Computed values

When wurtzite AlN in P63mc (+1.2% shear strain between [0001] and [11-20]) is calculated with GLLB-SC, the electron band mass is 0.32 m0. We ran HSE06 on TiCoF6 in Fm-3m (remark: not the ground state) and found that its max. atomic spin moment ms is 2.698 μ_B. We ran Tersoff (force field) on ordered Ge0.125Si0.875 in Amm2 (uniaxial strain ∥ [001]: +0.5%) and found that its strain-induced change in total energy is 0.143 meV per atom and its σ (uniaxial, tension positive) is 0.470 GPa. When AlTaZrC in P3m1 is calculated with PBE, the ΔHf is -0.64 eV/atom. We ran LDA on HfPbSr2O6 in Fm-3m and found that its ΔHf is -2.89 eV/atom. We ran GFN1-xTB (tight binding) on ordered Ga0.75Al0.25As in Amm2 (external pressure of 2 GPa) and found that its average volume per atom is 22.7 Å³/atom. When Hg3SSe2 in Imm2 is calculated with Stillinger-Weber (force field), the average volume per atom is 27.1 Å³/atom. We ran PBE+D3(BJ) on α-GaN ((0001) plane strained biaxially by +0.75%) and found that its directionally averaged hole effective mass (harmonic mean) is 0.376 m0, its strain-induced change in total energy is 1.671 meV per atom and its average in-plane stress (σxx + σyy)/2 (tensile > 0) is 2.939 GPa. As measured, unstrained GaN (wurtzite, P63mc) has a hole mass of 0.8 m_e. We ran r2SCAN on SnCu2Ag in Pm and found that its average DOS within approximately ±0.2 eV of the Fermi level is 0.233 states/eV per atom. We ran PBE on MoVTiN3 in P3m1 (external pressure of 6 GPa) and found that its a-axis length is 2.931 Å, its lattice parameter c is 7.502 Å, its mass per unit volume is 7.042 g/cm3, its mean nearest-neighbor separation is 2.080 Å, its shortest V–X distance (X in the first shell) is 2.026 Å and its largest V–ligand distance in the first coordination shell is 2.099 Å. When In7NP6 in Imm2 is calculated with PET-MAD-S 1.6+D3(BJ) (machine-learned potential), the lowest zone-center optical phonon frequency (negative if imaginary) is 42.71 1/cm. When PbCd2BeSe4 in Pmm2 is calculated with PBEsol, the mass per unit volume is 5.945 g/cm3, the mean nearest-neighbor separation is 2.467 Å, the a-axis length is 4.092 Å, the lattice parameter b is 9.255 Å, the lattice parameter c is 5.583 Å and the average distance from the Pb site to its 4 nearest neighbors is 2.912 Å. We ran PET-MAD-S 1.6 (machine-learned potential) on B2 GaCo (uniaxial strain ∥ [111]: +0.8%) and found that its average volume per atom is 11.5 Å³/atom. When unstrained GaCo (Pm-3m) is measured, the volume is 11.98 Å³/atom (diffraction). We ran LDA on Ta2O5 in C2/m (starting from the C2/m structure) and found that its a-axis length is 7.074 Å, its lattice parameter b is 7.545 Å, its lattice parameter c is 3.778 Å, its mass per unit volume is 7.988 g/cm3, its mean nearest-neighbor separation is 1.911 Å and its angle between the a and c axes of the conventional cell is 114.3 degrees. When Ta2O5 (phase not stated) is measured, the density is 8.2 g/cm³ (given as specific gravity). When TiGe3O8 in Pmmm (in the unit cell of SnGe3O8) is calculated with PBE, the calculated smallest valence-to-conduction band gap at the same k-point is 0.808 eV. We ran PET-OMAD-S+D3(BJ) (machine-learned potential) on rhombohedral Sb2Se3 in R-3m and found that its lowest zone-center optical phonon frequency (negative if imaginary) is 55.43 1/cm.